DFT results

Formula & Space group & Case & Theory & Formation energy from the elements [eV atom⁻¹] & measured \\
\hline
GaSiSe & R$\bar{3}$m & - & HSE06+D3 & -0.44 & - \\
HgZnSiTe$_4$ & I$\bar{4}$ & - & r2SCAN+rVV10 & -0.22 & - \\
alpha-cristobalite GaPO$_4$ & - & - & r2SCAN+D4 & -2.33 & GaPO4 (trigonal, P3121): formation enthalpy -1413 kJ/mol \\
sodium palladium arsenide (Na$_7$Pd$_2$As) & C2/m & - & r2SCAN & -0.17 & - \\
Y-Mg-Ni compound YMgNi & Cmcm & - & r2SCAN & -0.29 & - \\
CaCuSb & P63/mmc & - & r2SCAN+rVV10 & -0.79 & - \\
lanthanum rhenium iodide (La$_2$Re$_2$I) & P6$_3$/mmc & - & r2SCAN+rVV10 & -0.57 & - \\
PbNb$_2$CCl$_2$ & P$\bar{3}$m1 & - & r2SCAN+rVV10 & -1.00 & - \\
calcium titanium oxide (CaTiO$_3$) & R3c & - & r2SCAN & -3.44 & CaTiO3 (Pnma): formation enthalpy -1661 kJ/mol (298 K, Kubaschewski's thermochemical tables) \\
hafnium technetium nickel antimonide (Hf$_3$TcNi$_2$Sb$_3$) & Imm2 & - & r2SCAN & -0.64 & - \\
Sr-Ir-In compound Sr$_3$Ir$_4$In$_4$ & I$\bar{4}$3m & - & r2SCAN & -0.45 & - \\
KBiS2 & R-3m & - & r2SCAN+rVV10 & -0.95 & - \\
V$_4$AlC$_3$ MAX phase & P6$_3$/mmc & - & r2SCAN & -0.61 & - \\
PtAs2 & Pa-3 & - & r2SCAN & -0.59 & formation enthalpy -176 kJ/mol, or -0.607 eV per atom (give or take 0.051, at 298 K, from decomposition pressures by torsion effusion) \\
MgTi$_2$B$_2$O$_2$ & R$\bar{3}$m & - & r2SCAN+rVV10 & -2.12 & - \\
SrBrCl & P4/nmm & no spin & r2SCAN+rVV10 & -2.65 & - \\
CuSiSe2I & Pmn21 & - & r2SCAN+D4 & -0.36 & - \\
Li-Ag-Ga compound Li$_2$AgGa & F$\bar{4}$3m & - & r2SCAN & -0.29 & - \\
K-Al-Sn compound KAlSn & Pnma & - & r2SCAN & -0.21 & - \\
Ca-Pt-Ga compound CaPtGa$_2$ & Cmcm & - & r2SCAN & -0.85 & - \\
CsWO3(OH) & P21/c & - & PBEsol & -1.98 & - \\
Lu(NO$_2$)Cl$_2$ & P$\bar{1}$ & - & rev-vdW-DF2 & -1.62 & - \\
Mg-Au-Al compound MgAu$_2$Al & Fm$\bar{3}$m & - & r2SCAN & -0.48 & - \\
KPdBr$_4$F & P4/mcc & - & r2SCAN+rVV10 & -0.91 & - \\